{"formula": "NaLiAl₂S₄", "sg": "P3m1", "case": "(11-20) surface, 9.6-Å-thick slab", "xc": "HSE06@PBE", "electron affinity [eV]": 3.1}
{"formula": "NaCl-type NaBr", "case": "sulfur substitutional on bromine (S_{Br}), substituted fraction x = 1/16", "xc": "AM05", "net spin moment of the cell [μB]": 1, "largest spin moment on one atom [μB]": 0.453}
{"formula": "MgZn₅O₆", "sg": "P31m", "case": "gallium substitutional on zinc (Ga_{Zn}) (site 2 of 2), substituted fraction x = 1/15", "xc": "DFT (PBE)", "lattice constant a [Å]": 5.701, "lattice constant c [Å]": 5.305, "mean distance from the doped site to its 4 nearest neighbours [Å]": 1.908, "change in volume per atom [%]": 0.665}
{"formula": "SnSi", "sg": "I-4m2", "xc": "DFT (PBEsol)", "density of states within about 0.4 eV of the Fermi level [states/eV per atom]": 0.384, "Drude plasma energy (mean over directions) [eV]": 9.384, "Drude plasma energy (in the basal plane) [eV]": 9.493, "Drude plasma energy (along c) [eV]": 9.162, "resistivity times mean free path, ρλ (mean over directions) [10⁻¹⁶ Ω m²]": 7.701, "resistivity times mean free path, ρλ (in the basal plane) [10⁻¹⁶ Ω m²]": 7.590}
{"formula": "NaLiNb₂O₆", "sg": "R3", "case": "neutral lithium self-interstitial (Liᵢ), 40-atom supercell", "xc": "PW91", "net spin moment of the cell [μB]": 0.997, "largest spin moment on one atom [μB]": 0.384}
{"formula": "Mg₃ZnO₄", "sg": "Pm-3m", "case": "neutral oxygen vacancy (V_{O}) (next to 6 Mg), 32-atom supercell, referenced to the pure elements", "xc": "DFT-LDA", "remark": "doubtful: it includes the strain energy of another functional's geometry", "formation energy [eV]": 7.4}
{"formula": "SnGeTe₂", "sg": "P4/mmm", "case": "(110) surface, 9.2-Å-thick slab", "xc": "DFT (PBEsol)", "surface energy [J/m²]": 0.3}
{"formula": "Al₂PN", "sg": "P-4m2", "xc": "PET-OMat-S (machine-learned potential)", "bulk modulus [GPa]": 120}
{"formula": "Al₄SiO₈", "sg": "C2/m", "case": "(001) surface, 7.4-Å-thick slab", "xc": "DFT-LDA", "electron affinity [eV]": 4.6}
{"formula": "t-HfO₂", "case": "(100) surface, 7.1-Å-thick slab", "xc": "revPBE", "electron affinity [eV]": 1.7, "measured": "HfO2 (phase not stated): electron affinity 2.7 eV"}
{"formula": "YScN₂", "sg": "P4/mmm", "xc": "DFT (PBE)", "remark": "doubtful: it includes the strain energy of another functional's geometry", "formation energy [eV per atom]": -1.7}
{"formula": "CrB₄", "sg": "Immm", "case": "vanadium substitutional on chromium, 25% V-doped", "xc": "DFT (PBEsol)", "density of states within about 0.4 eV of the Fermi level [states/eV per atom]": 0.189}
{"formula": "Ga₂SeS", "sg": "R3m", "case": "freestanding sheet, layer count 3", "xc": "r2SCAN+D3(BJ)", "remark": "doubtful", "electron affinity [eV]": 4.3}
{"formula": "Ga2AlSb3", "sg": "Imm2", "case": "(100) surface, 6.6 Å film", "xc": "HSEsol", "ionization energy [eV]": 5.2}
{"formula": "TiSnSe₄", "sg": "P2/m", "case": "freestanding sheet, layer number N = 1", "xc": "DFT-LDA", "work function [eV]": 6.0}
{"formula": "TaGa₃", "case": "(100) surface slab, thickness ≈ 10 Å, Cd substituted for the outermost Ga", "xc": "optB86b-vdW", "density of states within about 0.2 eV of the Fermi level [states/eV per atom]": 0.615}
{"formula": "Na₆ZnGe₂", "sg": "C2/m", "xc": "vdW-DF", "density of states within about 0.2 eV of the Fermi level [states/eV per atom]": 0.068}
{"formula": "Y₂C electride", "case": "(11-20) surface, 7.2-Å-thick slab", "xc": "DFT (PBE)", "work function [eV]": 2.8, "measured": "Y2C (R-3m): work function 2.9 eV (polycrystal, photoelectron spectroscopy)"}
{"formula": "Zr₄CoAu", "sg": "I422", "case": "(100) surface, 13.3-Å-thick slab", "xc": "RPBE", "computed band gap [eV]": 0.0}
{"formula": "Mg₃Zn₂CdO₆", "sg": "P31m", "case": "(10-10) surface, 14.9-Å-thick slab", "xc": "HSEsol", "electron affinity [eV]": 3.7}
{"formula": "tetragonal BiOBr", "sg": "P4/nmm", "case": "neutral bromine vacancy (V_{Br}), 24-atom supercell", "xc": "r2SCAN+D3(BJ)", "remark": "doubtful: the moment doesn't fit the electron count, so bands are partly filled on this k-mesh", "computed widest gap near the Fermi level [eV]": 2.170, "computed gap between filled and empty levels [eV]": 0.000, "measured": "undoped BiOBr (matlockite (PbFCl type), P4/nmm): band gap 2.8 eV (approximate)"}
{"formula": "ZrTiMoSi6", "sg": "P2", "case": "Hf substituting for Zr, 1 in 4", "xc": "DFT (PBE)", "remark": "doubtful: it includes the strain energy of another functional's geometry", "substitution energy [eV]": -0.1}
{"formula": "GaAl4P4As", "sg": "R3m", "xc": "DFT (PBEsol)", "formation energy [eV per atom]": -0.5}
{"formula": "tetragonal ZrOS", "sg": "P4/nmm", "case": "(100) surface, 9.0-Å-thick slab", "xc": "r2SCAN+D3(BJ)", "electron affinity [eV]": 4.2}